Calculations on the (110) tetragonal Zr2Ti2CrN5 surface (#139) (6.6 Å film) with r2SCAN yield a work function Φ of 2.59 eV.
With PBE0, we obtain for Se at the Te position (Se_Te) in orthorhombic K2HgTe2 (#72) (1 in 12) a computed largest Eg near the Fermi energy of 2.652 eV and a computed energy gap between occupied and unoccupied states of 2.652 eV.
With PBEsol, we obtain for the (11-20) trigonal KCaSbI6 surface (#149) (7.8 Å film) a surface energy γ of 0.16 J/m^2.
With r²SCAN+SOC, we obtain for the (10-10) hexagonal ZrIrP surface (#189) (11.0 Å film) (remark: doubtful: it includes the strain energy of another functional's geometry) a surface energy γ of 2.07 J/m^2.
Calculations on monoclinic Mg2AlIn3Te8 (#5) with HSE06 yield a hole eff. mass (directional harmonic avg.) of 0.521 m₀ and a mixing enthalpy with respect to Ama2 MgAl2Te4 and Ama2 MgIn2Te4 of 1.058 meV atom⁻¹.
With r2SCAN, we obtain for the neutral vanadium vacancy (Vac_V) in hexagonal VNiP (#189) (27-atom cell, from the pure elements) a defect formation enthalpy ΔHf of 1.06 eV.
With r2SCAN, we obtain for Ti2V3W (R-3m) an a-axis length of 5.110 Å, a unit-cell parameter c of 12.21 Å, a calculated density of 7.804 g/cm^3, an average distance from each atom to its closest neighbor of 2.654 Å and an avg. distance from Ti to its 16 NNs of 3.004 Å.
With HSE06, we obtain for the neutral Pt vacancy (V_Pt) (site 3 of 4) in tetragonal Mg2Pt9Sn (#123) (24-atom cell, from the pure elements) (remark: doubtful: it includes the strain energy of another functional's geometry) a defect formation enthalpy ΔHf of 2.22 eV.
Calculations on HgO (P3221) with PBE0 yield a computed largest Eg near the Fermi energy of 3.128 eV and a computed energy gap between occupied and unoccupied states of 3.128 eV. As measured, HgO (montroydite, Pnma) has a band gap of 1.9 eV.
With PBE0, we obtain for trigonal Bi5SbTe9 (#156) a computed largest Eg near the Fermi energy of 1.347 eV and a computed energy gap between occupied and unoccupied states of 1.347 eV.
Calculations on the (110) tetragonal Rh2AgSi surface (#123) (8.1 Å film) with r2SCAN yield a surface energy γ of 1.71 J/m^2.
Calculations on Ti substituting for Hf in HfZr4Zn5 (P4/mmm) (1 in 4) with r2SCAN yield a substitutional energy of 0.08 eV.
Calculations on ramsdellite TiO2 with r2SCAN yield an a-axis length of 9.435 Å, a cell length b of 2.967 Å, a unit-cell parameter c of 4.880 Å, a calculated density of 3.883 g/cm^3, an average distance from each atom to its closest neighbor of 1.893 Å and a min. internuclear distance of 1.883 Å. Experiment gives it a = 9.459, b = 2.958, c = 4.902 Å (diffraction, on the paper's own axes) and a density of 3.87 g/cm³ (TiO2-R (ramsdellite)).
Calculations on orthorhombic Sr2La2O5 (#64) with HSE06 yield a computed bandgap energy of 4.95 eV.
Calculations on monoclinic Li2HfZr3N6 (#8) with PET-OMat-S (machine-learned potential) yield a transverse sound velocity vt of the polycrystalline aggregate of 3.269 km/s and an elastic Debye temperature θD of 475.1 K.
Calculations on the (100) tetragonal FeCoPt surface (#107) (6.7 Å film) with PBEsol yield a surface energy γ of 2.42 J/m^2.
With r2SCAN, we obtain for Se at the Sb position (Se_Sb) (next to 1 Ga and 3 In) in orthorhombic In2Ga4AlSb7 (#44) (1 in 14) (remark: doubtful) a substitutional energy of -0.18 eV.
With DD-RSH-CAM, we obtain for the neutral In vacancy (V_In) (site 2 of 2) in monoclinic CsKIn2I4 (#10) (32-atom cell) (remark: doubtful: the k-mesh, or the interpolation on it, may be too coarse) a computed largest Eg near the Fermi energy of 2.696 eV.
Calculations on In3AlAs3P (P4/mmm) with r2SCAN yield a density of states within about 0.4 eV of the Fermi energy of 0.443 states/eV per atom.
With PBEsol, we obtain for trigonal Ag3O (#162) a ΔHf of -0.05 eV atom⁻¹.
With r²SCAN+D3(BJ)-ATM, we obtain for the neutral Au vacancy (V_Au) in tetragonal AuGaTe2 (#122) (32-atom cell, from the pure elements) a defect formation enthalpy ΔHf of -0.02 eV.
With HSE06, we obtain for Cl at the N position (Cl_N) (site 5 of 8) in triclinic Cr2TiNbN4 (#1) (1 in 16) (remark: doubtful: it includes the strain energy of another functional's geometry) a substitutional energy of 4.75 eV.
Calculations on an isolated sheet of monoclinic Mo4ReS8Se2 (#8) (2 layers) with rVV10 (remark: doubtful: the average over energy may be far from the value at the Fermi level itself, and can even change the other way) yield a density of states within about 0.2 eV of the Fermi energy of 0.552 states/eV per atom.
With TM, we obtain for the (11-20) surface of Ge2HfTiO6 (R3m) (11.2 Å film) a computed bandgap energy of 1.66 eV.
Calculations on trigonal Ta2Nb (#164) with PET-MAD-S 1.6 (machine-learned potential) (remark: without LO-TO splitting) yield a highest Γ-point phonon frequency of 147 cm^-1.
Calculations on Cl at the S position (Cl_S) (site 1 of 2) in a sheet of TiS2I2 (1 in 12) with vdW-DF-C09 (remark: doubtful) yield a computed largest Eg near the Fermi energy of 0.454 eV.
Calculations on tetragonal RuCo4Ni2 (#107) with r2SCAN yield an a-axis length of 2.519 Å and a unit-cell parameter c of 24.74 Å.
Calculations on the (110) surface of PbCO2Cl (C2/m) (12.4 Å film) with BLYP yield an E_vac − E_VBM of 6.43 eV.
With PBEsol+DMFT, we obtain for marcasite FeS2 (Pnnm) a largest lasting magnetic moment of any d shell in the paramagnetic regime of 0.032 Bohr magnetons and a largest instantaneous d-shell magnetic moment of 1.420 Bohr magnetons.
With PBEsol, we obtain for O at the B position (O_B) in orthorhombic RuB2 (#59) (1 in 16) a density of states within about 0.4 eV of the Fermi energy of 0.244 states/eV per atom.
Calculations on a (10-11) thin film of Pt2PdIn4 (about 7 Å thick (on the ordered crystal's own axes), with Al for the outermost In) with TM (remark: doubtful) yield a density of states within about 0.2 eV of the Fermi energy of 0.365 states/eV per atom.
Calculations on a neutral Pt vacancy in La2PtZn3Ga4 (P-4m2) (40-atom cell, from the pure elements) with PBEsol yield a defect formation enthalpy ΔHf of 2.21 eV.